Q: What does DFT-r2SCAN give for Cr3V3Nb4Si2 (space group P-6m2)?
A: The volume per atom is 14.2 Å^3/atom.

Q: What does DFT-PBEsol give for SnRu2Sc3Cs (space group I4/mmm)?
A: The net magnetization is 0.00 Bohr magnetons per atom.

Task: estimate the r2SCAN+U+rVV10 result for Ca2NiF6 (space group P-3) (remark: the magnetic order is undecided).
Answer: maximum atomic magnetic moment μ_max 1.76 μ_B, μ_0M 0.23 T and energy of the lowest non-ferromagnetic order relative to the ferromagnetic state 0.0 meV per magnetic atom

Q: What does DFT-HSE06 give for CdMg2Cs2S4 (space group Ibam)?
A: The calculated band-gap energy is 3.88 eV.

Task: estimate the DFT-r2SCAN result for GaNaKRbCl6 (space group P2_1).
Answer: volume per atom 27.4 Å^3/atom

Q: What does r2SCAN+rVV10 give for LiNbF6 (lithium hexafluoroniobate) (space group R-3)?
A: The ΔE_f is -3.40 eV per atom.

Task: estimate the DFT-HSE06 result for SrTa2O6 (strontium metatantalate) (space group Aea2).
Answer: calculated min. direct gap 6.02 eV, theoretical density 7.48 g/cc and formation energy with respect to competing phases 44 meV per atom
As measured, SrTa2O6 (orthorhombic, Pnma) has a band gap of 4.4 eV.

Q: What does RPBE give for the (0001) surface of NaTa2N3 (space group P-3m1) (slab: large)?
A: The RPBE ΔE_ads(*O) is -2.19 eV.

Task: estimate the HSE06+D3 result for CuSbAs2 (space group I-42d) (remark: without spin-orbit coupling).
Answer: calculated band-gap energy 0.06 eV

Q: What does DFT-r2SCAN give for Co3Ni2Te (space group P63/m)?
A: The incompressibility is 119 GPa.

Q: What does r2SCAN+rVV10 give for SiHSeF (space group Pm)?
A: The net magnetization is 0.00 Bohr magnetons per atom.

Q: What does DFT-r2SCAN give for U6Co (space group I4/mcm)?
A: The theoretical density is 18.32 g/cc, the formation energy with respect to competing phases is 40 meV per atom, the atomization energy per atom is 5.36 eV per atom and the density of states at the Fermi energy is 1.64 per eV per atom.
When it is measured, the density is 17.7 g/cm³.

Task: estimate the r2SCAN+U result for the (101) surface of Ti3VO8 (space group C222).
Answer: H adsorption energy at an anion site -0.92 eV

Task: estimate the DFT-r2SCAN result for interstitial He in BaZr4N6 (space group P2/c).
Answer: binding energy (BE) of one additional He atom -0.14 eV, ΔV on adding one He atom 0.6 Å^3 and change in total magnetic moment of the cell on adding one He atom 0.00 μ_B

Q: What does DFT-PBEsol give for MgAgAs-type SnAuSc?
A: The volume per atom is 22.1 Å^3/atom.
Experimentally, it has a volume of 22.04 Å³/atom (diffraction).

Q: What does DFT-HSE06 give for Mg3WO6 (space group R-3)?
A: The calculated band-gap energy is 4.84 eV.

Task: estimate the DFT-r2SCAN result for Pd16Se3 (space group C222).
Answer: G-modulus 22 GPa and Young's modulus E 62 GPa

Task: estimate the r2SCANh result for Ga20CuY11O48 (space group C2).
Answer: ΔE_f -2.71 eV per atom

Task: estimate the DFT-r2SCAN result for Mn6Ge (space group C2/m).
Answer: ΔE_f -0.06 eV per atom

Q: What does DFT-r2SCAN give for a Hg2Ag3Sc(0001) slab (space group P-62m) (slab: large)?
A: The DFT-r2SCAN adsorption energy of atomic hydrogen is 0.10 eV, the ΔE_ads(CO) at the r²SCAN level is -0.96 eV and the r2SCAN adsorption energy of H relative to that of CO is 1.06 eV.

Task: estimate the DFT-r2SCAN result for Ir2Mn4KAs2 (space group P4/mmm).
Answer: net magnetization 0.00 Bohr magnetons per atom

Task: estimate the DFT-r2SCAN result for a Pt3IrSi2(100) slab (space group I-42d).
Answer: surface energy γ 2.10 J/m^2

Q: What does DFT-r2SCAN give for CsBaH3 (space group Pnma)?
A: The ΔE_f is -0.41 eV per atom.

Q: What does DFT-r2SCAN give for GaFe (space group Pmna)?
A: The theoretical density is 8.04 g/cc, the formation energy with respect to competing phases is 73 meV per atom, the atomization energy per atom is 3.80 eV per atom and the density of states at the Fermi energy is 0.26 per eV per atom.